DFT results

compound & symmetry & case & method & calculated E_gap [eV] & expt. \\
\hline
O₃SrTi & Amm2 & +1.5% [001] uniaxial strain & LDA & 1.81 & unstrained O3SrTi (Pm-3m): band gap = 3.2 eV (powder, photoelectrochemical photocurrent spectrum) \\